DFT results

## AlB$_{2}$N$_{3}$ in I$\bar{4}$m2, no. 119, +1% biaxial (100) strain at constant perpendicular cell length
GLLB-SC results
calculated bandgap: 5.35 eV

## cubic AlAs
PBE results
calculated bandgap: 1.59 eV
experiment: band gap 2.16 eV (approximate)

## zincite (ZnO)
GW (G₀W₀@PBE) results
calculated bandgap: 1.84 eV
experiment: band gap 3.2 eV (wurtzite)

## GeSi$_{3}$ in P3m1, no. 156, biaxial ε$_{∥}$ = -1%, (0001) plane
GW (G₀W₀@PBE) results
calculated bandgap: 0.86 eV

## CdPt in P$\bar{6}$m2, no. 187
PBE results
calculated bandgap: 0.00 eV

## zincblende ZnS, 3 GPa
HSE06@PBE results
calculated bandgap: 3.58 eV
experiment: ZnS (β, zincblende, F-43m) at ambient pressure: band gap 3.84 eV

## B2NP in Cm, -0.75% uniaxial strain along [010]
LDA results
calculated bandgap: 0.00 eV

## periclase (MgO), +3% [001]/[110] shear strain
PBEsol results
calculated bandgap: 4.51 eV
experiment: unstrained MgO (rock-salt, Fm-3m): band gap 7.8 eV (approximate)

## zincblende ZnSe, biaxial ε$_{∥}$ = -2.4%, (001) plane
PBEsol results
calculated bandgap: 1.24 eV
experiment: unstrained ZnSe (sphalerite, F-43m): band gap 2.58 eV (at Γ)

## Li$_{3}$Sb in Fm$\bar{3}$m, no. 225, +1% [111] uniaxial strain
GW (G₀W₀@PBE) results
calculated bandgap: 1.32 eV
experiment: unstrained Li3Sb (β, Fm-3m): band gap 1.25 eV

## BN in F$\bar{4}$3m, no. 216, biaxial ε$_{∥}$ = -2%, (111) plane
HSE06@PBE results
calculated bandgap: 5.83 eV
experiment: unstrained BN (cubic, F-43m): band gap 6.0 eV

## B1 NaI
PW91 results
calculated bandgap: 3.84 eV
experiment: optical gap 5.6 eV (lowest absorption peak)

## rocksalt KI
r2SCAN+D3(BJ) results
calculated bandgap: 4.68 eV
experiment: band gap 6.3 eV (rocksalt, 80 K, direct, Γ15(3/2)-Γ1 interband threshold, optical absorption)

## CuAgAl$_{2}$S$_{4}$ in I$\bar{4}$, no. 82
HSE03 results
calculated bandgap: 2.82 eV

## cubic CdTe in F$\bar{4}$3m, no. 216, +2.25% biaxial (111) strain at constant perpendicular cell length
HSE06 results
calculated bandgap: 1.20 eV
experiment: unstrained CdTe (F-43m): band gap 1.4 eV (298 K, direct)

## NaTl-type LiZn in Fd$\bar{3}$m, no. 227, +5.4% [001]/[110] shear strain
PBE results
calculated bandgap: 0.00 eV